Simulation summary

Pb₃Cd₂Te₅ (R3̄m) by PET-OMat-S (machine-learned potential) (remark: without LO-TO splitting) -> ω_max(Γ) 118 cm-1
Ca₄As₂BrI (R3̄m) by r2SCAN meta-GGA -> elastic Debye temperature θD 260.1 K
V₂Ti₂O₇ (Fd3̄m) by HSE06 hybrid DFT -> net magnetization 0.36 Bohr magnetons per atom
Sn₂Pb₂SeTe₃ (Cmmm) by HSE03 -> theoretical energy gap 0.00 eV
Au₃TaSe₄ (Ima2) by DFT-LDA (remark: doubtful: it includes the strain energy of another functional's geometry) -> formation energy per atom 0.07 eV atom⁻¹
CaF2-type FeSi₂, +0.5% biaxial strain in the (111) plane by r2SCAN meta-GGA -> cell volume per atom 12.8 Å^3/atom; vs experimental value: unstrained FeSi2 (P4/mmm): volume 12.47 Å³/atom (diffraction)
Mg₂HfAl (P4/mmm) by HSEsol -> cell volume per atom 19.3 Å^3/atom
CsNaBi₂Ti₄O₁₂ (Amm2), -1.5% biaxial strain in the (001) plane by HSE06 hybrid DFT -> distance from sodium to the furthest atom in its first coordination sphere 2.603 Å, ε⊥ (normal to the (001) plane) 1.781 %
CuSiO₃ (Pmma), -2.4% biaxial strain in the (001) plane by mBEEF (remark: not the ground state) -> net magnetization 0.20 Bohr magnetons per atom
Co₃PtCu₄ (P2/m), +1.6% biaxial strain in the (001) plane, other dimensions held by EAM (force field) -> strain energy 5.233 meV/atom, mean biaxial stress (tension positive) 4.281 GPa
NbMoS₄ (R3m) by HSE06+D3(BJ) -> theoretical energy gap 0.00 eV
SrLaAu₄Sn₄ (P4mm) by PET-OMat-S (machine-learned potential) -> formation energy per atom -0.61 eV atom⁻¹
Sc₈Cd₃Ag (C2/m), +3.38% shear strain between [010] and [100] by DFT (PBEsol) -> theoretical energy gap 0.00 eV
PbTi₂SnO₆ (Fm3̄m) by HSE06 hybrid DFT -> theoretical energy gap 2.26 eV
ZrGeO₄ (Cmmm) by r2SCAN meta-GGA -> K0 228 GPa; vs experimental value: ZrGeO4 (I41/a): bulk modulus 238 GPa
Pt₃Au₈ (C2/m) by r2SCAN meta-GGA -> formation energy per atom 0.03 eV atom⁻¹
HfTi₂SiC₄ (P3m1) by RPA@r2SCAN -> formation energy per atom -0.19 eV atom⁻¹
Pt₂HfGe₂ (I4/mmm) by DFT (PBEsol) -> cell volume per atom 17.0 Å^3/atom
Cd5ZnS5Te (P3m1) by MACE-MPA-0 (machine-learned potential) (remark: without LO-TO splitting) -> ω_max(Γ) 285 cm-1
Pb₄Al₆O₁₂Te (I4̄3m) by rMS-RPBEl -> theoretical energy gap 2.68 eV
CoAg₇ (I4/mmm) by DFT (PBEsol) -> K0 124 GPa
Mn₅SeTe₄ (I4̄m2), spins alternating (110) planes by r2SCAN meta-GGA -> largest local magnetic moment (spin contribution) 4.463 μ_B, E − EFM (FM-initialized reference) -105.4 meV per Mn atom
MnFe₅Ga₄ (P4/mmm), +1.12% shear strain between [100] and [001] by DFT (PBEsol) -> average distance from each atom to its closest neighbor 2.452 Å, shortest Fe nearest-neighbour distance 2.403 Å
BaYLiTe₃ (P2₁/m), on the lattice of BaYLiSe3 by TASK -> theoretical energy gap 1.20 eV
Rb2MgMnF6 (Fm-3m), spins ferromagnetic by DFT (PBEsol) -> formation energy per atom -2.92 eV atom⁻¹
V₃WCN₂ (Imm2), on the lattice of Nb3WCN2 by r2SCAN meta-GGA -> reflectivity R(λ = 589 nm) 63.05 %, 589 nm refractive index 2.586, 589 nm extinction coefficient 3.890, 193 nm refractive index 1.609, 193 nm extinction coefficient 2.057
Sn₃Te₄ (R3̄m) by DFT-LDA -> cell volume per atom 30.9 Å^3/atom
ZnHfO3 (R-3) by DFT-LDA -> electron effective mass m* 0.41 m_0
Al₂O₃ (P6₃/mmc) by MACE-MPA-0+D3(BJ) (machine-learned potential) -> K0 225 GPa; vs experimental value: Al2O3 (R-3c): bulk modulus 253.5 GPa (295 K, Voigt-Reuss-Hill average of measured elastic constants)
Pb₄Mg₂Se₅Te (P3̄m1), -1.2% biaxial strain in the (11-20) plane by HSE06 hybrid DFT -> cell volume per atom 26.9 Å^3/atom
Pd₄ZnAg₂ (Immm), on the lattice of Pd4Ag2Hg by HSE06 hybrid DFT -> theoretical energy gap 0.00 eV
Pb4SSe3 (C2/m) by M06-SX -> theoretical lowest direct bandgap 0.916 eV